TiWO5 [Cc] by vdW-DF => formation energy -2.71 eV/atom
TaSbO5 [Pm] by BLYP => hole mass (harmonic mean over directions) 2.173 m_e
SnSSe [C2/m] by DFT (LDA) (remark: doubtful: it includes the strain energy of another functional's geometry) => energy relative to the Cm order with 50% unlike pairs -2.630 meV/atom
Si3Ge2C3 [Cmm2] by DFT-PBE => lattice constant a 6.693 Å, lattice constant b 6.803 Å, lattice constant c 4.768 Å, density 4.062 g/cm³, mean distance to the nearest neighbour 2.021 Å, shortest distance from C to its first shell of neighbours 1.960 Å
Cd [Fm-3m] by DFT-r2SCAN => volume 21.8 Å³/atom [expt.: Cd (P63/mmc): volume = 21.59 Å³/atom (diffraction)]
Li<sub>2</sub>Co<sub>3</sub>TaO<sub>8</sub> [R-3m], +2% uniaxial deformation along [0001] by DFT-PBEsol => lattice constant a 5.742 Å, lattice constant c 14.15 Å, density 6.162 g/cm³, mean distance to the nearest neighbour 1.909 Å, shortest distance from O to its first shell of neighbours 1.901 Å, longest distance from O to its first shell of neighbours 2.032 Å
bcc Fe by PW91 => magnetic moment 2.19 μB/atom [expt.: saturation moment per atom = 2.22 μB (bulk)]
CuInO2 [P3m1] by MACE-MPA-0 (machine-learned potential) => volume 14.5 Å³/atom [expt.: CuInO2 (R-3m): volume = 13.60 Å³/atom (diffraction)]